DFT results

formula & symmetry & system & functional & remark & result & observed \\
\hline
triclinic LuIn$_2$AuO$_6$ & P$\bar{1}$, no. 2 & - & HSE06 & - & calculated band-gap energy 3.28 eV & - \\
rhombohedral B$_3$N$_2$As & R32, no. 155 & - & TPSS & - & effective mass of electrons 0.85 m_e & - \\
PtCoO$_2$ delafossite & - & - & HSE06 & - & lowest zone-center optical phonon frequency (negative if imaginary) 170.2 1/cm & - \\
ilmenite-type LiNbO3 & R-3 & - & PBEsol & - & calculated minimum vertical band gap 3.954 eV & LiNbO3 (R3c): smallest direct gap = 4.12 eV (optical absorption) \\
tetragonal BeZnS$_2$ & P$\bar{4}$m2, no. 115 & -3% isotropic strain within the (001) plane & rSCAN & - & average volume per atom 16.3 A^3/atom & - \\
cubic AuCu$_7$ & Fm$\bar{3}$m, no. 225 & - & r2SCAN & - & average volume per atom 12.3 A^3/atom & - \\
trigonal ordered W$_{0.5}$Mo$_{0.5}$Si$_2$C$_3$ & P3m1, no. 156 & - & r2SCAN & - & lowest zone-center optical phonon frequency (negative if imaginary) 67.94 1/cm & - \\
HfNiP & P-6m2 & - & PBEsol & - & enthalpy of formation -1.17 eV/atom & - \\
cubic IrSbTe & P2$_1$3, no. 198 & - & M11 & - & calculated minimum vertical band gap 5.925 eV & - \\
orthorhombic KAuS & Cmcm, no. 63 & - & r2SCAN & - & average volume per atom 27.6 A^3/atom & volume = 26.89 Å³/atom (diffraction) \\
tetragonal InPtPd$_2$ & P4/mmm, no. 123 & - & PBEsol & - & bulk modulus K 191 GPa & - \\
tetragonal double perovskite Sr$_2$ZnWO$_6$ & - & - & PET-MAD-S 1.6 (machine-learned potential) & - & average volume per atom 12.5 A^3/atom & Sr2ZnWO6 (Fm-3m): volume = 12.59 Å³/atom (diffraction) \\
triclinic LiSn$_2$Cl$_5$ & P1, no. 1 & - & evGW0@r2SCAN & - & calculated minimum vertical band gap 4.423 eV & - \\
SrAgBi & I41md & - & PBEsol & - & average volume per atom 30.4 A^3/atom & SrAgBi (P63/mmc): volume = 29.10 Å³/atom (diffraction) \\
alpha-LiIO$_3$ & - & - & r2SCAN & - & average volume per atom 13.4 A^3/atom & volume = 13.44 Å³/atom (diffraction) \\
trigonal CsLiZnTe$_2$ & P3m1, no. 156 & - & PBEsol & doubtful & average high-frequency dielectric constant 6.433; n$_∞$ (orientational average) 2.536 & - \\
rhombohedral Sc$_2$In$_2$S & R$\bar{3}$m, no. 166 & - & AM05 & - & calculated band-gap energy 0.00 eV & - \\
trigonal BaIrSnO$_6$ & P312, no. 149 & same cell size and shape as BaIrGeO$_6$ & r2SCAN & - & net magnetization 0.33 μB per atom & - \\
monoclinic Cs$_2$Al$_2$Sb$_2$S & C2/m, no. 12 & - & PBEsol & doubtful & average high-frequency dielectric constant 7.320; n$_∞$ (orientational average) 2.705 & - \\
rhombohedral Ba$_2$Cd$_3$Ag & R$\bar{3}$m, no. 166 & - & SevenNet-l3i5 (machine-learned potential) & - & bulk modulus K 26 GPa & - \\
tetragonal ordered ZnSe$_{0.5}$S$_{0.5}$ & P$\bar{4}$m2, no. 115 & 4:4 superlattice & PET-OMat-S (machine-learned potential) & - & average volume per atom 21.9 A^3/atom & - \\
cubic IrPdMg$_2$ & Fm$\bar{3}$m, no. 225 & - & r2SCAN & - & average volume per atom 15.1 A^3/atom & - \\
MoZnSb & I4mm & - & r2SCAN+D3(BJ)+SOC & - & average volume per atom 16.7 A^3/atom & - \\
post-perovskite MgGeO3 & Cmcm & +1% biaxial strain in the (100) plane, other dimensions held & PBEsol & - & lowest zone-center optical phonon frequency (negative if imaginary) 111.6 1/cm; average high-frequency dielectric constant 4.054; n$_∞$ (orientational average) 2.013 & unstrained MgGeO3 (phase not stated): refractive index = 1.741 (at 589 nm, least principal value) \\